Simulation summary

Compound & Symmetry & Case & Functional & Remark & Highest-frequency Γ mode without LO–TO splitting [cm-1] & observed \\
\hline
ruthenium (Ru) & - & - & PET-OMat-S (machine-learned potential) & without LO-TO splitting & 246 & - \\
CuPt-ordered Ga2PAs & R3m & using the Al2PAs cell parameters & SevenNet-l3i5 (machine-learned potential) & without LO-TO splitting & 328 & - \\
rhombohedral Si7 Sn1 & R3 & using the GeSi7 cell parameters & GFN1-xTB (tight binding) & without LO-TO splitting & 459 & - \\
monoclinic Ag1 Au1 Pb3 & C2 & - & MACE-MPA-0 (machine-learned potential) & without LO-TO splitting & 107 & - \\
rhombohedral Al5 As2 P2 Sb1 & R3m & - & GFN1-xTB (tight binding) & without LO-TO splitting & 422 & - \\
tetragonal I1 Mg1 Sc1 Se2 & I-4m2 & - & GGA-PBE & without LO-TO splitting & 283 & - \\
TiNbMo2 & C2/m & +1.5% shear strain between [001] and [010] & PET-OMat-S (machine-learned potential) & without LO-TO splitting & 247 & - \\
monoclinic Ge1 O7 Sc2 Ti1 & Cm & - & GGA-PBE & without LO-TO splitting & 908 & - \\
Hf2Ag & I4/mmm & - & GGA-PBEsol & without LO-TO splitting & 162 & - \\
hexagonal Mg1 Zr1 & P-6m2 & - & GGA-PBE & without LO-TO splitting & 226 & - \\
zinc selenide (ZnSe) & - & - & PBE+D3(BJ) & without LO-TO splitting & 209 & highest zone-centre phonon 205 cm⁻¹ (zinc blende, powder, 300 K, Raman scattering) \\
WSSe & - & sheet, -1% biaxial strain in its plane & Stillinger-Weber (force field) & without LO-TO splitting & 482 & - \\
hexagonal boron nitride (BN) & P-6m2 & +3% (0001) biaxial strain & rVV10 & without LO-TO splitting & 1167 & unstrained BN (hexagonal, AA' stacking, P63/mmc): highest zone-centre phonon 1366 cm⁻¹ (Raman spectroscopy) \\
LiCuS & F-43m & - & PBEsol+D3(BJ) & without LO-TO splitting & 428 & - \\
hexagonal Mo1 N2 W1 & P-6m2 & -1% (0001) biaxial strain & GGA-PBE & without LO-TO splitting & 494 & - \\
tetragonal Ag1 W4 & I4/mmm & - & EAM (force field) & without LO-TO splitting & 199 & - \\